compound	symmetry	expt.	method	result
RbCrI2F2	P4/mmm, #123	-	r²SCAN+rVV10	cell volume per atom 25.5 Å³/atom
HgMnO3	R-3c	-	r2SCAN	cell volume per atom 10.6 Å³/atom
Rb3BiF6	P-31c	-	HSE06	calculated E_gap 6.29 eV
ferruccite (sodium borofluoride)	Cmcm, #63	volume = 12.11 Å³/atom (diffraction)	r2SCAN	cell volume per atom 11.6 Å³/atom